GGA-PBE predicts that tetragonal AlSc2InN4 (space group P-4m2, tetragonal) has a volume of 14 A^3/atom.

r2SCAN+rVV10 predicts that rhombohedral Pd3Li2SeO8 (space group R-3m, rhombohedral) has a volume of 11 A^3/atom.

GGA-PBE predicts that hexagonal SnSiC2 (space group P6_3mc, hexagonal) (-0.8% equibiaxial strain in (0001)) has a volume of 13 A^3/atom.

PBE+U predicts that Ag6CuCrF12 (space group R-3) has a volume of 16 A^3/atom.

GGA-PBEsol gives LuBa2Cu3O6 (space group P4/mmm) a volume of 14 A^3/atom. Experiment gives it a volume of 14.55 Å³/atom (diffraction).

GGA-PBE gives monoclinic HfPb2GeN4 (space group Cm, monoclinic) (ε_[100] = +3%, uniaxial) a volume of 17 A^3/atom.

GGA-PBEsol gives orthorhombic InScYN3 (space group Cmcm, orthorhombic) a volume of 13 A^3/atom.

rev-vdW-DF2 gives rhombohedral Bi2SnTe4 (space group R-3m, rhombohedral) a volume of 34 A^3/atom.

r2SCAN+D3(BJ) gives AlB3P4 (space group Pmm2) (at 1.5 GPa) a volume of 17 A^3/atom.

SevenNet-0+D3(BJ) (machine-learned potential) predicts that monoclinic GaInO3 (space group C2/m, monoclinic) has a volume of 12 A^3/atom. As measured, GaInO3 (P63/mmc) has a volume of 11.42 Å³/atom (diffraction).

GGA-PBE gives Heusler NiCo2Ge (space group Fm-3m, cubic) a volume of 11 A^3/atom.

SevenNet-0 (machine-learned potential) predicts that cubic TlCe3 (space group Pm-3m, cubic) (+2% equibiaxial strain in (001)) has a volume of 29 A^3/atom.